Compound  Symmetry  Functional  Remark  Highest zone-center phonon frequency [cm-1]  experiment
CuLaO₂  P6₃/mmc  WC  without LO-TO splitting  700  CuLaO2 (3-layer polytype, R-3m): highest zone-centre phonon = 652 cm⁻¹ (powder, Raman)